Computed values

fresnoite-type Tl$_2$V$_3$O$_8$ | r²SCAN+U | average volume per atom: 16.7 Å^3/atom
KCrV$_2$O$_7$ (space group P2/c, No. 13) | r²SCAN+U | K$_0$: 72 GPa
Mg$_2$Ga$_5$ (space group I4/mmm, No. 139) | r2SCAN | magnetic moment per atom: 0.00 μ_B/atom
Mg2CdO3 (space group P-3m1), (10-12) surface | the study of adsorption in HSE06+D4 (starting from r²SCAN's structures) (remark: at this coverage) | HSE06+D4 adsorption energy of hydrogen: 0.34 eV
La$_2$Al$_{17}$ (space group R$\bar{3}$m, No. 166) | r²SCAN+rVV10 | theoretical band gap: 0.00 eV
MnZrO$_3$ (space group R3c, No. 161) | r²SCAN+U | shear modulus μ: 75 GPa | tensile modulus: 197 GPa
Ga$_{27}$As$_{25}$N$_2$ (101) (space group P1, No. 1) | r2SCAN (remark: may be polar) | specific surface energy: 0.85 J/m²
ordered Cd$_{0.25}$Zn$_{0.75}$S (space group I$\bar{4}$2m, No. 121) | HSE06 | theoretical band gap: 2.89 eV; vs experiment: Cd0.25Zn0.75S (alloy, P63mc): band gap = 3.2 eV (film, optical absorption)
RhCuGa$_2$ (space group Fm$\bar{3}$m, No. 225) | r2SCAN | shear modulus μ: 26 GPa | tensile modulus: 73 GPa
K$_5$CuSb$_2$ (space group R$\bar{3}$m, No. 166) | r2SCAN | magnetic moment per atom: 0.00 μ_B/atom
MgB$_4$ (101) (space group Pnma, No. 62) | r2SCAN | specific surface energy: 2.10 J/m²
AgCd$_2$InS$_4$ (space group Cm, No. 8) | HSE06+D3 | theoretical band gap: 1.33 eV
Zr$_2$VAl$_3$ (11$\bar{2}$3) (space group R$\bar{3}$m, No. 166) | r2SCAN | work function: 4.05 eV
IrB$_3$ (20$\bar{2}$1) (space group P6$_3$/mmc, No. 194) | r2SCAN | specific surface energy: 1.77 J/m²
Tb5SiTe4 (space group I4/m) | r²SCAN+rVV10 | crystallographic density D$_x$: 7.83 g/cm^3 | energy relative to competing phases: 16 meV per atom | DOS at the Fermi level: 0.45 per eV per atom
LiNi$_3$Ga$_4$ (11$\bar{2}$0) (space group R$\bar{3}$m, No. 166), no spin | r2SCAN | work function: 4.06 eV